Simulation summary

Formula & Space group & Theory & Result & measured \\
\hline
Cu3Nb2O8 & #2 & HSE & maximum magnetic moment on an individual atom 0.75 μB; saturation magnetisation μ_0M_s 0.00 T; energy gain of the FM state over the most stable alternative spin configuration -4 meV per magnetic atom & ordered moment = 0.69 μB (triclinic, polar helicoidal magnetic phase, powder, for Cu, 1.6 K) \\
Mg2Ta2O7 & #14 & G₀W₀@r2SCAN (with r2SCAN's spin-orbit coupling added) & theoretical lowest direct G₀W₀ quasiparticle gap including SOC 5.86 eV; theoretical difference between the direct and fundamental band gaps (G0W0+SOC) 0.08 eV & - \\